Computed values

Ta2SrK2O7 (space group I4/mmm, No. 139) | DFT-LDA | hole effective mass (harmonic mean over directions) 1.732 m_0
C16H4Cl4N4 (space group P-1, No. 2) | r2SCAN+rVV10 | hole effective mass (harmonic mean over directions) 1.200 m_0
CsGeO6Cl (space group P312, No. 149) | GGA-PBEsol (remark: doubtful) | hole effective mass (harmonic mean over directions) 5.372 m_0
2H-WTe2, external pressure of 4 GPa | LAK (remark: doubtful) | hole effective mass (harmonic mean over directions) 0.410 m_0
CdMgGe2As4 (space group P1, No. 1) | r2SCAN meta-GGA | hole effective mass (harmonic mean over directions) 0.127 m_0 | energy difference ΔE with respect to the I-4 ordered configuration 0.337 meV/atom
ordered Mg0.8Zn0.2S (space group R3m, No. 160), uniaxial strain ∥ [11-20]: +0.75% | DFT-LDA | hole effective mass (harmonic mean over directions) 0.666 m_0
Al7PAs2Sb4 (space group R3m, No. 160), external pressure of 2 GPa | r2SCAN meta-GGA | hole effective mass (harmonic mean over directions) 0.296 m_0
LiLuNiPb (space group F-43m), +1% biaxial strain in the (001) plane | HSE06 hybrid DFT | hole effective mass (harmonic mean over directions) 0.178 m_0 | energy difference ΔE with respect to the unstrained lattice 1.602 meV/atom | average in-plane stress (σ_xx + σ_yy)/2 (tensile > 0) 1.454 GPa
Lu2C3N6 (space group C2/m, No. 12) | GGA-PBEsol (remark: doubtful) | hole effective mass (harmonic mean over directions) 1.328 m_0
Ga2TeSe2 (space group P1, No. 1) | r2SCAN meta-GGA | hole effective mass (harmonic mean over directions) 0.366 m_0
Mg2BaP2O8 (space group P-3, No. 147), biaxially strained by -3% in the (0001) plane | TASK (remark: doubtful) | hole effective mass (harmonic mean over directions) 4.946 m_0
BaSBr (space group C2/m, No. 12) | r2SCAN meta-GGA (remark: doubtful: two programs disagree under PBEsol) | hole effective mass (harmonic mean over directions) 2.762 m_0
C5H5Cl3Ti (space group P21/m, No. 11), external pressure of 1 GPa | rVV10 (remark: doubtful) | hole effective mass (harmonic mean over directions) 3.676 m_0
MgCa2O3 (space group P-3m1, No. 164) | GGA-PBEsol | hole effective mass (harmonic mean over directions) 0.879 m_0 | Hill-averaged shear modulus G_H 80.93 GPa | VRH-averaged elastic modulus E 199.9 GPa | elastic constant C11 225.5 GPa | elastic constant C12 79.51 GPa
CaBaPH (space group P63mc, No. 186) | r2SCAN meta-GGA | hole effective mass (harmonic mean over directions) 1.730 m_0 | Hill-averaged shear modulus G_H 17.10 GPa | VRH-averaged elastic modulus E 44.12 GPa | elastic constant C11 66.99 GPa | elastic constant C12 30.60 GPa
NiSeO3 (space group Pnma, No. 62), biaxially strained by -4.5% in the (001) plane | r2SCAN+rVV10 (remark: not the ground state) | hole effective mass (harmonic mean over directions) 1.768 m_0 | maximum spin magnetic moment on a single atom 1.694 Bohr magnetons; vs experiment: unstrained NiSeO3 (Pnma): ordered moment = 2.11 μB (for Ni, 2.3 K, neutron powder diffraction)